[DFT (PBEsol)] SrTiO₃ (space group I4/m, No. 87), +2% biaxial strain parallel to (001): volume = 14.3 Å³/atom [observed: unstrained SrTiO3 (Pm-3m): volume = 11.91 Å³/atom (diffraction)]
[DFT (PBEsol)] Ga₃Cd₂ (space group R-3m, No. 166): volume = 19.9 Å³/atom
[MS1] SrPbH₂O₂ClBr (space group P3m1, No. 156): volume = 19.9 Å³/atom
[DFT (PBEsol)] CaPb₂Se₃ (space group I4/mmm, No. 139): volume = 27.5 Å³/atom
[MS0] Sn5S2Se2Te (space group R3m), at 2 GPa: volume = 25.9 Å³/atom
[DFT (PBEsol)] Ba₂WCuO₆ (space group I4/mmm, No. 139): volume = 13.2 Å³/atom [observed: Ba2WCuO6 (I4/m): volume = 13.37 Å³/atom (diffraction)]
[LAK] Na₂InGaTe₄ (space group Amm2, No. 38): volume = 37.3 Å³/atom
[DFT-LDA] NbSe₂ (space group Pa-3, No. 205): volume = 20.6 Å³/atom [observed: NbSe2 (P-6m2): volume = 21.56 Å³/atom (diffraction)]
[LAK] W₂AuAl (space group I4/mmm, No. 139): volume = 16.2 Å³/atom
[OFR2] Pb₃BiO₆ (space group R-3, No. 148): volume = 15.8 Å³/atom
[r2SCAN meta-GGA] Nd₃FeSn (space group Pm-3m, No. 221) (remark: doubtful): volume = 27.1 Å³/atom
[r2SCAN+D3(BJ)] SrSb4O6Br2 (space group I4/mmm), -0.75% biaxial strain in the (001) plane: volume = 17.7 Å³/atom